Calculated properties

crystal; space group; case; experiment; theory; remark; result
rutile vanadium dioxide; P42/mnm, #136; -; a = 4.556, c = 2.86 Å (rutile, high-temperature form), density 4.65 g/cm³ (tetragonal, theoretical density); PBEsol; -; "a 4.540 angstrom; unit-cell parameter c 2.806 angstrom; D_calc 4.762 g cm⁻³; nearest-neighbor distance averaged over all atoms 1.907 angstrom; distance from oxygen to the closest atom in its first coordination shell 1.907 angstrom; longest O–X distance (X = first-shell neighbor) 1.919 angstrom"
AuBe5-type ZrNi5; F-43m; -1.6% biaxial strain in the (111) plane; unstrained ZrNi5 (AuBe5 type, F-43m): a = 6.707 Å (powder); PBE; -; "a 6.662 angstrom; D_calc 8.648 g cm⁻³; nearest-neighbor distance averaged over all atoms 2.463 angstrom; distance from nickel to the closest atom in its first coordination shell 2.316 angstrom; longest Ni–X distance (X = first-shell neighbor) 2.932 angstrom; strain along the (111) plane normal 1.291 %"
GaAlP2; P-4m2, #115; -1% biaxial strain in the (001) plane; -; PBEsol; -; "a 3.821 angstrom; unit-cell parameter c 16.50 angstrom; D_calc 3.282 g cm⁻³; nearest-neighbor distance averaged over all atoms 2.353 angstrom; distance from phosphorus to the closest atom in its first coordination shell 2.348 angstrom; longest P–X distance (X = first-shell neighbor) 2.359 angstrom"
BiSbSeTe2; C2/m; -1.5% biaxial strain in the (100) plane; -; PBE+D3(BJ); -; "a 20.09 angstrom; unit-cell parameter b 4.178 angstrom; unit-cell parameter c 7.245 angstrom; D_calc 7.317 g cm⁻³; nearest-neighbor distance averaged over all atoms 2.983 angstrom; distance from tellurium to the closest atom in its first coordination shell 2.955 angstrom"
LiNa5S6; Amm2, #38; at 2 GPa; -; PBE; -; "a 5.248 angstrom; unit-cell parameter b 12.82 angstrom; unit-cell parameter c 7.350 angstrom; D_calc 2.110 g cm⁻³; nearest-neighbor distance averaged over all atoms 2.465 angstrom; distance from sodium to the closest atom in its first coordination shell 2.812 angstrom"
V2Ca2O5; Pbam, #55; +1.2% uniaxial strain along [100]; -; PBE; not the ground state; "a 5.361 angstrom; unit-cell parameter b 10.39 angstrom; unit-cell parameter c 3.873 angstrom; D_calc 4.032 g cm⁻³; nearest-neighbor distance averaged over all atoms 2.031 angstrom; distance from oxygen to the closest atom in its first coordination shell 1.930 angstrom"
AlRuTi5C3; R3m, #160; +3% uniaxial strain along [0001]; -; LDA; -; "a 2.976 angstrom; unit-cell parameter c 48.09 angstrom; D_calc 5.448 g cm⁻³; nearest-neighbor distance averaged over all atoms 2.219 angstrom; distance from aluminum to the closest atom in its first coordination shell 2.907 angstrom; longest Al–X distance (X = first-shell neighbor) 2.976 angstrom"
Suzuki-type CdNa6Cl8; -; -; -; PBE; -; "a 11.41 angstrom; D_calc 2.389 g cm⁻³; nearest-neighbor distance averaged over all atoms 2.770 angstrom"
AuBiTe2O8; P2; at 4 GPa; -; PBEsol; -; "a 5.243 angstrom; unit-cell parameter b 5.920 angstrom; unit-cell parameter c 5.211 angstrom; D_calc 8.123 g cm⁻³; nearest-neighbor distance averaged over all atoms 1.993 angstrom; distance from gold to the closest atom in its first coordination shell 2.221 angstrom"
Nb4CN3; R-3m, #166; -; -; PBEsol; -; "a 3.112 angstrom; unit-cell parameter c 30.48 angstrom; D_calc 8.296 g cm⁻³; nearest-neighbor distance averaged over all atoms 2.180 angstrom; distance from carbon to the closest atom in its first coordination shell 2.173 angstrom; longest C–X distance (X = first-shell neighbor) 2.173 angstrom"
CdSnN2 (cadmium tin nitride); R3m, #160; at 3 GPa; -; PBEsol; -; "a 3.482 angstrom; unit-cell parameter c 17.40 angstrom; D_calc 7.069 g cm⁻³; nearest-neighbor distance averaged over all atoms 2.069 angstrom; mean Cd-site bond distance (CN = 4) 2.190 angstrom"
VTaN2; P-6, #174; -0.75% uniaxial strain along [0001]; -; PBE; -; "a 5.099 angstrom; unit-cell parameter c 5.553 angstrom; D_calc 10.35 g cm⁻³; nearest-neighbor distance averaged over all atoms 2.047 angstrom; distance from nitrogen to the closest atom in its first coordination shell 2.025 angstrom; longest N–X distance (X = first-shell neighbor) 2.122 angstrom"
Mo3W4; Fmm2, #42; -; -; PBEsol; -; "a 3.145 angstrom; unit-cell parameter b 4.448 angstrom; unit-cell parameter c 31.17 angstrom; D_calc 15.59 g cm⁻³; nearest-neighbor distance averaged over all atoms 2.721 angstrom; distance from tungsten to the closest atom in its first coordination shell 2.721 angstrom"
Fe3Y; R-3m, #166; +0.75% uniaxial strain along [0001]; unstrained Fe3Y (PuNi3 type, R-3m): a = 5.133, c = 24.6 Å; r2SCAN; -; "a 5.183 angstrom; unit-cell parameter c 24.55 angstrom; D_calc 6.711 g cm⁻³; nearest-neighbor distance averaged over all atoms 2.608 angstrom; distance from yttrium to the closest atom in its first coordination shell 2.993 angstrom; longest Y–X distance (X = first-shell neighbor) 3.488 angstrom"
Zn4MgO5; R3m, #160; -; -; PBE; -; "a 3.267 angstrom; unit-cell parameter c 39.90 angstrom; D_calc 4.941 g cm⁻³; nearest-neighbor distance averaged over all atoms 1.996 angstrom; distance from oxygen to the closest atom in its first coordination shell 1.985 angstrom; longest O–X distance (X = first-shell neighbor) 2.007 angstrom"
CuLuSrS3; Cmcm, #63; -; a = 3.911, b = 12.95, c = 10.021 Å (298 K, diffraction, on the paper's own axes); PBE; -; "a 3.907 angstrom; unit-cell parameter b 13.05 angstrom; unit-cell parameter c 10.07 angstrom; D_calc 5.464 g cm⁻³; nearest-neighbor distance averaged over all atoms 2.509 angstrom"
NiAgAsCl; R3m, #160; -; -; PBEsol; -; "a 3.264 angstrom; unit-cell parameter c 22.55 angstrom; D_calc 6.633 g cm⁻³; nearest-neighbor distance averaged over all atoms 2.391 angstrom"
Pd2Ni2GeSi3; Pm; +3% biaxial strain in the (001) plane; -; PBEsol; -; "a 5.566 angstrom; unit-cell parameter b 3.530 angstrom; unit-cell parameter c 5.686 angstrom; D_calc 7.240 g cm⁻³; nearest-neighbor distance averaged over all atoms 2.363 angstrom; distance from nickel to the closest atom in its first coordination shell 2.362 angstrom"
TaZrSi2; Pmm2, #25; at 2.5 GPa; -; r2SCAN; -; "a 4.700 angstrom; unit-cell parameter b 7.562 angstrom; unit-cell parameter c 7.417 angstrom; D_calc 8.274 g cm⁻³; nearest-neighbor distance averaged over all atoms 2.614 angstrom; avg. 1NN shell distance (Zr site) 2.845 angstrom"
NbHf2; P-3m1, #164; at 1 GPa; -; PBE; -; "a 3.210 angstrom; unit-cell parameter c 14.25 angstrom; D_calc 11.75 g cm⁻³; nearest-neighbor distance averaged over all atoms 2.937 angstrom"
Ni5Ga4Ge; Cmcm; -; -; PBE; -; "a 3.950 angstrom; unit-cell parameter b 12.09 angstrom; unit-cell parameter c 11.07 angstrom"
MnSbO3; R3m, #160; -2% biaxial strain in the (0001) plane; -; PBEsol; -; "a 5.434 angstrom; unit-cell parameter c 7.148 angstrom; D_calc 6.124 g cm⁻³; nearest-neighbor distance averaged over all atoms 1.956 angstrom; distance from antimony to the closest atom in its first coordination shell 2.080 angstrom; longest Sb–X distance (X = first-shell neighbor) 2.080 angstrom"
B11 AgTi; -; +1.6% biaxial strain in the (110) plane; unstrained AgTi (P4/nmm): a = 2.903 Å; r2SCAN; -; "a 2.893 angstrom; unit-cell parameter c 8.279 angstrom; D_calc 7.472 g cm⁻³; nearest-neighbor distance averaged over all atoms 2.831 angstrom; distance from silver to the closest atom in its first coordination shell 2.893 angstrom; longest Ag–X distance (X = first-shell neighbor) 2.979 angstrom"
Zn3Ag3Ge2; Pmm2, #25; +1.6% biaxial strain in the (001) plane; -; r2SCAN; -; "a 4.676 angstrom; unit-cell parameter b 5.882 angstrom; unit-cell parameter c 4.855 angstrom; D_calc 8.269 g cm⁻³; nearest-neighbor distance averaged over all atoms 2.771 angstrom; distance from zinc to the closest atom in its first coordination shell 2.752 angstrom"
CGeSi4; Imm2; -3% uniaxial strain along [100]; -; PBEsol; -; "a 3.479 angstrom; unit-cell parameter b 3.621 angstrom; unit-cell parameter c 15.65 angstrom; D_calc 3.318 g cm⁻³; nearest-neighbor distance averaged over all atoms 2.155 angstrom; distance from germanium to the closest atom in its first coordination shell 2.314 angstrom"
Zn2AsF; R3m; at 10 GPa; -; PBEsol; -; "a 4.129 angstrom; unit-cell parameter c 11.37 angstrom; D_calc 6.666 g cm⁻³; nearest-neighbor distance averaged over all atoms 2.181 angstrom; distance from arsenic to the closest atom in its first coordination shell 2.372 angstrom; longest As–X distance (X = first-shell neighbor) 2.401 angstrom"
ZrHfCN; R3m, #160; -1.5% biaxial strain in the (0001) plane; -; PBEsol; -; "a 3.193 angstrom; unit-cell parameter c 16.05 angstrom; D_calc 10.39 g cm⁻³; nearest-neighbor distance averaged over all atoms 2.266 angstrom; distance from zirconium to the closest atom in its first coordination shell 2.282 angstrom; longest Zr–X distance (X = first-shell neighbor) 2.302 angstrom"
SnMgNa2; P63/mmc, #194; +1.5% biaxial strain in the (0001) plane; unstrained SnMgNa2 (P63/mmc): a = 5.049, c = 10.095 Å (single crystal, single-crystal X-ray diffraction); PBEsol; -; "a 5.095 angstrom; unit-cell parameter c 9.914 angstrom; D_calc 2.816 g cm⁻³; nearest-neighbor distance averaged over all atoms 3.104 angstrom; distance from tin to the closest atom in its first coordination shell 2.942 angstrom; longest Sn–X distance (X = first-shell neighbor) 2.942 angstrom"
Zn3FeC4; Immm, #71; -; -; PBEsol; -; "a 3.488 angstrom; unit-cell parameter b 4.290 angstrom; unit-cell parameter c 10.48 angstrom; D_calc 6.354 g cm⁻³; nearest-neighbor distance averaged over all atoms 1.761 angstrom; distance from zinc to the closest atom in its first coordination shell 2.181 angstrom"
Ta6NbC7; R-3m; at 9 GPa; -; r2SCAN; -; "a 3.134 angstrom; unit-cell parameter c 53.73 angstrom; D_calc 13.76 g cm⁻³; nearest-neighbor distance averaged over all atoms 2.213 angstrom; distance from carbon to the closest atom in its first coordination shell 2.203 angstrom; longest C–X distance (X = first-shell neighbor) 2.227 angstrom"
SrTi2PbO6; P4/mmm; at 2 GPa; -; r2SCAN; -; "a 3.912 angstrom; unit-cell parameter c 7.830 angstrom; D_calc 6.742 g cm⁻³; nearest-neighbor distance averaged over all atoms 2.114 angstrom"
Al5InP6; Cm, #8; -2% uniaxial strain along [010]; -; PBE; -; "a 20.59 angstrom; unit-cell parameter b 3.859 angstrom; unit-cell parameter c 6.483 angstrom; D_calc 2.808 g cm⁻³; nearest-neighbor distance averaged over all atoms 2.384 angstrom; distance from indium to the closest atom in its first coordination shell 2.511 angstrom"